r²SCAN predicts that SrMgSnO4 in Pmc2_1 has a volume per atom of 12.2 Å³ per atom.
r2SCAN0 gives Y2W3O12 in P4_2/ncm a volume per atom of 16.3 Å³ per atom.
r2SCAN+U gives K15NaNi8O16 in Cm a volume per atom of 19.3 Å³ per atom.
r²SCAN gives YAg in Pm-3m (no spin) a volume per atom of 23.8 Å³ per atom. Experiment gives YAg (Pm-3m) a volume of 23.70 Å³/atom (diffraction).
r²SCAN gives SrCo2Al9 in P6/mmm a volume per atom of 17.3 Å³ per atom.
GGA-PBEsol gives ScTi2N3 in Immm a volume per atom of 9.8 Å³ per atom.
r2SCAN+rVV10 predicts that In3Se4 in P1 has a volume per atom of 27.0 Å³ per atom.
r²SCAN gives L21 Ni2NbAl a volume per atom of 13.1 Å³ per atom.
r2SCAN+U gives Lu2CuFeO6 in P2_1/c a volume per atom of 10.8 Å³ per atom.
r2SCAN+rVV10 predicts that ZnBeS2 in I-42d has a volume per atom of 16.6 Å³ per atom.
r²SCAN predicts that LiNbO3 in Pna2_1 has a volume per atom of 10.7 Å³ per atom. Experimentally, LiNbO3 (R3c) has a volume of 10.62 Å³/atom (293 K, diffraction).
r2SCAN+rVV10 predicts that ZrSnSi2Se6 in Pc has a volume per atom of 24.5 Å³ per atom.
r2SCAN+rVV10 predicts that Cu2MgGeTe4 in I-42m has a volume per atom of 28.0 Å³ per atom.
GGA-PBEsol predicts that V4N5 in P6_3/mmc has a volume per atom of 8.3 Å³ per atom.
r²SCAN gives NiBe3 in Fm-3m a volume per atom of 8.3 Å³ per atom.
r²SCAN predicts that Hf4SnGe3Te4 in P-42m has a volume per atom of 24.2 Å³ per atom.